{"compound": "PtAg3", "space_group": "Pm-3m", "system": "+2% uniaxial strain along [001]", "method": "r2SCAN", "electronic density of states near the Fermi level (within about 0.2 eV) [states/eV per atom]": 0.285, "Fermi-surface average of v_F [10⁵ m/s]": 9.943, "energy relative to the unstrained structure [meV per atom]": 1.642, "σ_uniaxial (tensile > 0) [GPa]": 1.526}
{"compound": "O2P2Se", "space_group": "I4/mmm, no. 139", "method": "r2SCAN", "electronic density of states near the Fermi level (within about 0.2 eV) [states/eV per atom]": 0.115}
{"compound": "ErPtBi", "space_group": "F-43m", "system": "+2% biaxial strain in the (001) plane", "method": "WC", "remark": "doubtful: the run may have ended in a false, metastable or unconverged electronic or spin state", "electronic density of states near the Fermi level (within about 0.2 eV) [states/eV per atom]": 6.112, "Fermi-surface average of v_F [10⁵ m/s]": 0.374, "spin polarization near the Fermi level [%]": -94.25, "largest local spin magnetic moment μ_spin [μB]": 2.562}
{"compound": "NbCr2Si", "space_group": "Ama2", "system": "on the lattice of Ta2NbSi", "method": "AM05", "electronic density of states near the Fermi level (within about 0.2 eV) [states/eV per atom]": 0.864, "largest local spin magnetic moment μ_spin [μB]": 0.001}
{"compound": "InSr4Zn", "space_group": "P4/mmm, no. 123", "system": "+2.4% [001] uniaxial strain, lateral dimensions fixed", "method": "r2SCAN", "electronic density of states near the Fermi level (within about 0.2 eV) [states/eV per atom]": 0.796, "energy relative to the unstrained structure [meV per atom]": 2.431, "σ_uniaxial (tensile > 0) [GPa]": 0.713}
{"compound": "CGe4Sn3", "space_group": "P3m1, no. 156", "system": "at 6 GPa", "method": "AM05", "electronic density of states near the Fermi level (within about 0.2 eV) [states/eV per atom]": 0.134}
{"compound": "Li2CdF6", "space_group": "Fm-3m", "method": "HSE06", "remark": "doubtful: a missing or small moment may come from starting with too little spin, or none", "electronic density of states near the Fermi level (within about 0.2 eV) [states/eV per atom]": 0.599}
{"compound": "AuGaHgY", "space_group": "F-43m, no. 216", "system": "keeping the MgYAuGa lattice", "method": "WC", "electronic density of states near the Fermi level (within about 0.2 eV) [states/eV per atom]": 0.376}
{"compound": "TiAl3-type InPd3", "method": "LDA", "electronic density of states near the Fermi level (within about 0.2 eV) [states/eV per atom]": 0.425, "Fermi-surface average of v_F [10⁵ m/s]": 6.168}
{"compound": "Pt", "system": "+3% strain applied along the [111] axis", "method": "WC", "electronic density of states near the Fermi level (within about 0.2 eV) [states/eV per atom]": 1.788, "Fermi-surface average of v_F [10⁵ m/s]": 4.231, "free-carrier plasma energy averaged over all directions [eV]": 8.750, "Drude plasma frequency for light polarized in the basal plane [eV]": 9.025, "intraband plasma energy for polarisation parallel to the c axis [eV]": 8.173, "orientation-averaged ρλ product [10⁻¹⁶ Ω m²]": 3.622, "measured": "unstrained Pt (Fm-3m): plasma energy = 5.15 eV (Drude fit by eye to infrared optical constants), plasma energy = 5.1 eV"}
{"compound": "Ag3Sb", "space_group": "Pmmn, no. 59", "system": "biaxially strained by +0.75% in the (010) plane", "method": "PBEsol", "electronic density of states near the Fermi level (within about 0.2 eV) [states/eV per atom]": 0.228, "energy relative to the unstrained structure [meV per atom]": 0.809, "mean in-plane stress σ_∥ (positive = tensile) [GPa]": 0.941}
{"compound": "AlGa2N2Sb", "space_group": "Cm, no. 8", "method": "r2SCAN", "electronic density of states near the Fermi level (within about 0.2 eV) [states/eV per atom]": 0.195}
{"compound": "Au2AgNiIn2", "space_group": "C2", "method": "PBEsol", "electronic density of states near the Fermi level (within about 0.2 eV) [states/eV per atom]": 0.447}
{"compound": "L12 PtPd3", "space_group": "Pm-3m", "system": "-3% biaxial strain in the (001) plane, other dimensions held", "method": "SCAN", "electronic density of states near the Fermi level (within about 0.2 eV) [states/eV per atom]": 1.581, "energy relative to the unstrained structure [meV per atom]": 41.74, "mean in-plane stress σ_∥ (positive = tensile) [GPa]": -16.69}
{"compound": "CuEuGe3", "space_group": "I4mm, no. 107", "method": "PBEsol+SOC", "electronic density of states near the Fermi level (within about 0.2 eV) [states/eV per atom]": 0.561, "largest local spin magnetic moment μ_spin [μB]": 6.503, "largest magnitude of the atomic orbital moment μ_L [μB]": 0.277}
{"compound": "Cu4MgSc", "space_group": "F-43m, no. 216", "method": "LDA", "electronic density of states near the Fermi level (within about 0.2 eV) [states/eV per atom]": 0.524}
{"compound": "Co2RuTa2V", "space_group": "C2/m, no. 12", "method": "HSEsol", "electronic density of states near the Fermi level (within about 0.2 eV) [states/eV per atom]": 0.655}
{"compound": "AgSbSe", "space_group": "C2/m", "system": "on the lattice of AgSbTe", "method": "WC", "electronic density of states near the Fermi level (within about 0.2 eV) [states/eV per atom]": 0.201}
{"compound": "N3TaVZr", "space_group": "P-6, no. 174", "system": "keeping the TaNbVN3 lattice", "method": "HSE06", "electronic density of states near the Fermi level (within about 0.2 eV) [states/eV per atom]": 0.229}
{"compound": "ZnPtSn", "space_group": "F-43m", "method": "WC", "electronic density of states near the Fermi level (within about 0.2 eV) [states/eV per atom]": 0.383, "Fermi-surface average of v_F [10⁵ m/s]": 10.84}
{"compound": "Ge3C", "space_group": "P3m1", "system": "-2.4% biaxial strain in the (10-10) plane", "method": "r2SCAN+rVV10", "electronic density of states near the Fermi level (within about 0.2 eV) [states/eV per atom]": 0.158, "Fermi-surface average of v_F [10⁵ m/s]": 4.186, "energy relative to the unstrained structure [meV per atom]": 15.04, "mean in-plane stress σ_∥ (positive = tensile) [GPa]": -5.934}
{"compound": "AsC2SeV4", "space_group": "P-6m2, no. 187", "method": "AM05", "electronic density of states near the Fermi level (within about 0.2 eV) [states/eV per atom]": 0.689}
{"compound": "Pt5Rh", "space_group": "C2/m, no. 12", "system": "+1.2% strain applied along the [100] axis", "method": "HSE06", "electronic density of states near the Fermi level (within about 0.2 eV) [states/eV per atom]": 1.301, "energy relative to the unstrained structure [meV per atom]": 1.323, "σ_uniaxial (tensile > 0) [GPa]": 1.582}
{"compound": "D022 Ga3Nb", "system": "-0.8% strain applied along the [001] axis", "method": "r2SCAN", "electronic density of states near the Fermi level (within about 0.2 eV) [states/eV per atom]": 0.135, "Drude plasma frequency for light polarized in the basal plane [eV]": 2.099, "orientation-averaged ρλ product [10⁻¹⁶ Ω m²]": 52.68, "product of resistivity and electron mean free path in the ab plane [10⁻¹⁶ Ω m²]": 59.10, "c-axis resistivity–mean free path product [10⁻¹⁶ Ω m²]": 43.27, "energy relative to the unstrained structure [meV per atom]": 0.808}
{"compound": "Zr4NiCu", "space_group": "Cmmm", "method": "r2SCAN+rVV10", "electronic density of states near the Fermi level (within about 0.2 eV) [states/eV per atom]": 0.762}
{"compound": "AgInSr", "space_group": "C2/m, no. 12", "method": "LDA", "electronic density of states near the Fermi level (within about 0.2 eV) [states/eV per atom]": 0.579}
{"compound": "LiHf4InC2", "space_group": "P-6m2", "method": "HISS", "electronic density of states near the Fermi level (within about 0.2 eV) [states/eV per atom]": 0.421}
{"compound": "Cu5InTe", "space_group": "P4/mmm, no. 123", "system": "keeping the Ni5InTe lattice", "method": "r2SCAN+rVV10", "electronic density of states near the Fermi level (within about 0.2 eV) [states/eV per atom]": 0.254}
{"compound": "TaMo5", "space_group": "Cmmm", "method": "PBEsol", "electronic density of states near the Fermi level (within about 0.2 eV) [states/eV per atom]": 0.509}
{"compound": "CuGa2La", "space_group": "R-3m, no. 166", "method": "LAK", "electronic density of states near the Fermi level (within about 0.2 eV) [states/eV per atom]": 0.449, "Fermi-surface average of v_F [10⁵ m/s]": 5.653}
{"compound": "IrNi", "space_group": "Pm-3m, no. 221", "method": "vdW-DF2", "electronic density of states near the Fermi level (within about 0.2 eV) [states/eV per atom]": 1.500, "Fermi-surface average of v_F [10⁵ m/s]": 3.531, "elastic stiffness c11 [GPa]": 192.7, "elastic stiffness c12 [GPa]": 214.8, "elastic stiffness c44 [GPa]": 146.0}
{"compound": "ScNi4Sb", "space_group": "F-43m", "method": "HSE06", "remark": "doubtful: the average over energy may be far from the value at the Fermi level itself, and can even change the other way", "electronic density of states near the Fermi level (within about 0.2 eV) [states/eV per atom]": 0.820}